| Crystal | Symmetry | Case | Method | Remark | Result | expt. |
|---|---|---|---|---|---|---|
| TaGaSeCl₄ | #5 | - | r²SCAN+rVV10 | doubtful | conduction-band effective mass 1.86 m_0 | - |
| NbZnPt₂ | #123 | - | DFT-LDA | - | mean atomic volume 15.0 Å³ per atom | - |
| RbKPtC₂ | #156 | - | GGA-PBEsol | doubtful | mean clamped-ion dielectric constant 7.699; direction-averaged n(0) 2.775 | - |
| Sc₂TiN | #71 | - | HSE06 hybrid DFT | - | mean atomic volume 16.8 Å³ per atom | - |
| KRbAl₂S₄ | #6 | - | HSE06 hybrid DFT | doubtful: the cell and its end members may not have kept one structure | ΔE_mix vs. Ama2 RbAlS₂ and Ama2 KAlS₂ 0.592 meV per atom | - |
| Li₂CaMgBr₅Cl | #1 | - | r²SCAN+D3(BJ) | - | mean clamped-ion dielectric constant 3.120; direction-averaged n(0) 1.766 | - |
| La₃Y | #221 | - | DFT-LDA | - | B_0 34 GPa | - |
| Na₂LiSbSe₄ | #82 | - | r2SCAN meta-GGA | - | conduction-band effective mass 0.81 m_0 | - |
| spinel Si₃N₄ | - | - | non-SCC DFTB (tight binding) | - | mean atomic volume 9.3 Å³ per atom | Si3N4 (P63/m): volume = 10.42 Å³/atom (diffraction) |
| HgZn₃S₃Se | #160 | - | r²SCAN+D3(BJ) | - | conduction-band effective mass 0.14 m_0 | - |
| HgZn₂SeTe₂ | #44 | under uniaxial strain of +0.5% in the [010] direction | HISS | without LO-TO splitting | highest Γ-point phonon frequency 201 1/cm | - |
| Ti₄Ag | #139 | - | optB86b-vdW | - | formation enthalpy -0.01 eV per atom | - |
| HfZrLiZn | P4mm | - | HSE06 hybrid DFT | - | calculated energy band gap 0.00 eV | - |
| In₂Sb₂TeS₃Se₂ | #6 | - | rSCAN | doubtful: it includes the strain energy of another functional's geometry | ΔE_mix vs. P21/m InSbS₂Se and P21/m InSbTe₂Se 43.15 meV per atom | - |
| PdNiSi₂ | #123 | - | r2SCAN meta-GGA | - | calculated energy band gap 0.00 eV | - |
| MoCu | P21/m | - | r2SCAN meta-GGA | - | DOS near E_F (about ±0.2 eV) 0.505 states/eV per atom; Fermi-surface average of v_F 4.764 10⁵ m/s; orientationally averaged unscreened plasma frequency 5.654 eV; ρ_0λ averaged over transport directions 9.357 10⁻¹⁶ Ω m² | - |
| NiWSe₄ | #13 | - | PBEsol+SOC | - | DOS near E_F (about ±0.4 eV) 0.660 states/eV per atom | - |
| ZrWN | #74 | - | r2SCAN meta-GGA | - | formation enthalpy -0.72 eV per atom | - |
| Ca₃STe₂ | #139 | - | GGA-PBEsol | - | mean atomic volume 28.3 Å³ per atom | - |
| Al3InS4Se2 | Cm | - | GGA-PBEsol | - | mean atomic volume 25.5 Å³ per atom | - |
| YScS₄ | #2 | - | r2SCAN meta-GGA | - | frequency of the highest optical mode at Γ in the computed cell 523.6 1/cm; ΔE_mix vs. C2/m YS₂ and C2/m ScS₂ 14.17 meV per atom | - |
| In₃As₂ | #164 | - | MACE-MPA-0 (machine-learned potential) | doubtful: it relaxed to a cell whose proportions differ from the given one's by over 8% | formation enthalpy -0.04 eV per atom | - |
| NaBeAs | #194 | - | HSE06 hybrid DFT | - | mean atomic volume 18.7 Å³ per atom | volume = 18.85 Å³/atom (diffraction) |
| Ru₃CuAl₂ | #123 | - | r2SCAN meta-GGA | - | formation enthalpy -0.30 eV per atom | - |
| Ba2CuO2Se | P4/mmm | - | GGA-PBEsol | doubtful | DOS near E_F (about ±0.4 eV) 0.387 states/eV per atom | - |
| Sr₂IrSnN₂ | #47 | - | HSE06 hybrid DFT | - | calculated energy band gap 0.00 eV | - |
| Zr3Zn | Pmmm | - | HSE06 hybrid DFT | doubtful | Fermi-surface average of v_F 3.087 10⁵ m/s | - |
| SrMgZnGa₂ | #119 | (110) plane strained biaxially by +0.75% | r2SCAN meta-GGA | - | DOS near E_F (about ±0.2 eV) 0.405 states/eV per atom; energy relative to the unstrained structure 0.766 meV per atom; mean in-plane stress (negative in compression) 0.766 GPa | - |
| InB₃N₄ | #115 | - | HSE06 hybrid DFT | without LO-TO splitting | highest Γ-point phonon frequency 1136 1/cm | - |
| HfZrSnS₆ | #146 | at the lattice parameters of HfTiSnS₆ | r²SCAN+D3(BJ) | - | mean nearest-neighbour distance 2.533 Å; Zr-site bond length averaged over the 6 nearest neighbours 2.552 Å | - |
| Tl2SnPbS3 | Cm | - | GGA-PBEsol | - | mean atomic volume 26.4 Å³ per atom | - |
| CuAgZnSiTe₄ | #82 | - | PET-OMat-S (machine-learned potential) | - | G_Hill 19.58 GPa; Young's modulus E in the Hill approximation 51.44 GPa; frequency of the highest optical mode at Γ in the computed cell 327.4 1/cm; ΔE_mix vs. I-42m Cu₂ZnSiTe₄ and I-42m Ag₂ZnSiTe₄ 4.370 meV per atom; Poisson's ratio (Voigt–Reuss–Hill average) 0.314; aggregate compressional wave velocity V_P 3.605 km s⁻¹ | - |